Simulation summary

| Compound | Symmetry | Method | Bulk modulus K [GPa] | experimental value |
|---|---|---|---|---|
| HfNbN | P4/nmm | DFT-PBEsol | 224 | - |
| iron tungsten oxide FeWO4 | P-1, no. 2 | r2SCAN+U | 150 | FeWO4 (P2/c): bulk modulus 136 GPa (powder, high-pressure XRD to 20 GPa) |
| α-Pt2Si | - | DFT-r2SCAN | 228 | - |
| rubidium tin oxide Rb4SnO4 | P-1, no. 2 | DFT-r2SCAN | 34 | - |
| BeCdGe2Sb4 | I-4, no. 82 | DFT-r2SCAN | 52 | - |
| NdFe4Co | P-6m2 | DFT-r2SCAN | 122 | - |
| iron gallium germanide Fe8Ga2Ge | C2/m, no. 12 | DFT-r2SCAN | 150 | - |
| thallium yttrium telluride TlY5Te4 | I4/m, no. 87 | DFT-r2SCAN | 61 | - |
| yttrium boride YB6 | Pm-3m, no. 221 | DFT-r2SCAN | 180 | bulk modulus 165.9 GPa (cubic CaB6-type, 300 K, synchrotron X-ray diffraction in diamond anvil cell) |
| bismuth palladium sulfide BiPdS | P213, no. 198 | DFT-r2SCAN | 91 | - |
| Ba2CoReO6 | Fm-3m | r2SCAN+U | 141 | - |
| stannite Cu2CdGeSe4 | - | r2SCAN+rVV10 | 67 | - |
| sodium tin selenide NaSn4Se8 | P-3m1, no. 164 | r2SCAN+rVV10 | 25 | - |
| Bi4Te5Se | R-3m | r2SCAN+rVV10 | 30 | - |
| SrCaCu(PO4)2 | P-1, no. 2 | r2SCAN+U | 81 | - |
| Mg-Al compound MgAl7 | Fm-3m, no. 225 | DFT-r2SCAN | 84 | - |
| Sc5SiTe4 | I4/m, no. 87 | DFT-r2SCAN | 64 | - |
| lanthanum osmium oxide La5Os2O12 | C2/m, no. 12 | DFT-r2SCAN | 150 | - |
| Ta-V compound TaV3 | Fm-3m, no. 225 | DFT-r2SCAN | 154 | - |
| Bi3InTa4O16 | P1 | DFT-r2SCAN | 126 | - |
| delafossite CuGaO2 | R-3m | r2SCAN+U | 172 | bulk modulus 202 GPa (delafossite, powder) |
| β-Nb2N | - | DFT-PBEsol | 277 | - |
| HP-LaPtSn | - | r2SCAN+rVV10 | 106 | - |
| BaCd(CO3)2 | R-3, no. 148 | DFT-r2SCAN | 73 | - |